When Ni2PdIrSi2Ge2 in #6 (+0.75% biaxial strain in the (001) plane) is calculated with DFT-PBEsol, the density of states within about 0.2 eV of the Fermi level is 0.302 states/eV per atom, the energy relative to the unstrained cell is 1.321 meV/atom and the mean in-plane stress, positive in tension is 1.974 GPa.
When TiBaSi3O9 in #188 (-1% biaxial strain in the (10-10) plane) is calculated with r²SCANh, the theoretical band gap is 4.7 eV.
When TiZrN2O in #8 (-0.8% uniaxial strain along [100]) is calculated with DFT-PBEsol, the theoretical smallest direct gap is 1.456 eV.
When Zn4GeSiO8 in #82 is calculated with MACE-MPA-0+D3(BJ) (machine-learned potential) (remark: without LO-TO splitting), the highest zone-center phonon is 856 cm⁻¹.
We ran DFT-PBE on rock-salt lithium iodide and found that its static dielectric constant is 21. Measurements on it find a static permittivity of 16.85.
We ran DFT-PBE on ReWS3Se in #156 and found that its density of states within about 0.2 eV of the Fermi level is 0.519 states/eV per atom, its spin polarisation near the Fermi level is 10.28 % and its largest spin moment on one atom is 0.301 μB.
We ran DFT-PBEsol on SnSi3CGe3 in #8 (+1% uniaxial strain along [100]) and found that its volume is 19 Å³ per atom.
When hcp nickel in #194 is calculated with DFT (LDA), the density of states within about 0.2 eV of the Fermi level is 1.888 states/eV per atom, the mean Fermi velocity is 2.255 10⁵ m/s, the spin polarisation near the Fermi level is -83.26 %, the largest spin moment on one atom is 0.647 μB and the energy relative to the fcc structure is 27.09 meV/atom. In the lab, Ni (Fm-3m) shows an ordered moment of 0.62 μB (for Ni, neutron scattering).
When gamma-silicon nitride in #227 (at 4 GPa) is calculated with PBE+D3, the volume is 8 Å³ per atom. Measurements on Si3N4 (P63/m) at ambient pressure find a volume of 10.42 Å³/atom (diffraction).
We ran SevenNet-l3i5 (machine-learned potential) on MnFeCo6 in P4/mmm (remark: without LO-TO splitting) and found that its highest zone-center phonon is 295 cm⁻¹.
We ran GFN1-xTB (tight binding) on NbW2MoSe8 in P-6m2 (-1.5% biaxial strain in the (0001) plane) and found that its density of states within about 0.4 eV of the Fermi level is 0.292 states/eV per atom, its energy relative to the unstrained cell is 4.416 meV/atom and its mean in-plane stress, positive in tension is -2.629 GPa.
We ran HSE06@PBE on M'-yttrium tantalate (-1.2% biaxial strain in the (010) plane) and found that its theoretical band gap is 5.9 eV. Experimentally, YTaO4 (P2/c) has an optical gap of 5.1 eV (at an unstated temperature, from absorption and luminescence, on a powder).
We ran DFT (r2SCAN) on calcite-type FeBO3 in R-3c (spins ferromagnetic) and found that its largest spin moment on one atom is 4.212 μB. Experimentally, FeBO3 (R-3c) has an ordered moment of 4.7 μB (for Fe, 77 K).
We ran PW91 on Fe2BiSbO6 in #8 (remark: doubtful) and found that its density of states within about 0.2 eV of the Fermi level is 0.122 states/eV per atom and its spin polarisation near the Fermi level is -12.71 %.
We ran DFT-PBEsol on Cu2ZnHfSe4 in I-4 and found that its hole mass (harmonic mean over directions) is 0.647 m_e.
When NbMnAs2 in #164 is calculated with DFT-PBE, the density of states within about 0.2 eV of the Fermi level is 0.771 states/eV per atom, the mean Fermi velocity is 3.079 10⁵ m/s, the spin polarisation near the Fermi level is -25.93 % and the largest spin moment on one atom is 2.884 μB.
We ran DFT (LDA) on lead titanate in #221 (on the lattice of PbZrO3) (remark: doubtful) and found that its electron effective mass is 0.74 electron masses.
When KCsBr2 in #164 (+1.5% biaxial strain in the (0001) plane) is calculated with DFT-PBEsol, the lowest optical phonon at the zone centre (negative if imaginary) is 50.34 cm⁻¹ and the mean electronic relative permittivity is 2.637.
We ran WC on BiInNi4 in #216 and found that its magnetic moment is 0.0 μB per atom.
We ran PET-OMat-S (machine-learned potential) on LuLa3O6 in #6 and found that its volume is 16 Å³ per atom.
When Sc3In2N5 in #166 is calculated with PET-OMAD-S (machine-learned potential), the elastic constant C44 is 106.8 GPa.
When SnPbCu2Te5 in #156 is calculated with DFT (LDA), the volume is 25 Å³ per atom.
When molybdenum (-1.2% uniaxial strain along [111]) is calculated with EAM (force field), the energy relative to the unstrained cell is 2.178 meV/atom and the uniaxial stress, positive in tension is -3.773 GPa.
We ran HSEsol on tin monosulfide in #160 (remark: doubtful: the gap is so narrow that the bands may be crossed or inverted) and found that its theoretical band gap is 0.1 eV. When SnS (Pnma) is measured, the band gap is 1.08 eV (300 K, optical absorption).